Simulation summary

Task: estimate the GGA-PBEsol result for zinc blende AlP (F-43m).
Answer: a-axis length 5.467 Å, density 2.355 g/cm^3, avg. NN distance rNN 2.367 Å, minimum first-shell coordination distance d_min of P 2.367 Å and distance from phosphorus to the furthest atom in its first coordination sphere 2.367 Å
Experimentally, it has a = 5.45 Å (zincblende, 298 K) and a density of 2.4 g/cm³ (cubic, 300 K).

Task: estimate the DFT-LDA result for a sheet of GeSe.
Answer: ionization energy 4.39 eV

Q: What does GLLB-SC give for orthorhombic tridymite (SiO2) (C2221) (remark: doubtful)?
A: The directionally averaged hole effective mass (harmonic mean) is 3.269 m_0.

Q: What does GFN1-xTB (tight binding) give for hexagonal TiMoS₄ (P-6m2) (P = 6 GPa)?
A: The total DOS at the Fermi energy is 0.158 states/eV per atom.

Q: What does r²SCAN give for tetragonal CaF₂ (P4₂/mnm) (biaxially strained by +1.2% in the (001) plane)?
A: The cell volume per atom is 16.2 Å³ per atom.
When unstrained CaF2 (Fm-3m) is measured, the volume is 13.59 Å³/atom (diffraction).

Q: What does GGA-PBE give for monoclinic Ta₃WSi₂ (C2)?
A: The average DOS within approximately ±0.4 eV of the Fermi level is 0.637 states/eV per atom.

Q: What does PET-OMat-S (machine-learned potential) give for RuCoAl2 (P4/mmm) (at 9 GPa)?
A: The cell volume per atom is 12.1 Å³ per atom.

Task: estimate the vdW-DF-C09 result for orthorhombic HfZrW₂Mo₂ (Imm2) (biaxially strained by +2.25% in the (001) plane).
Answer: cell volume per atom 18.3 Å³ per atom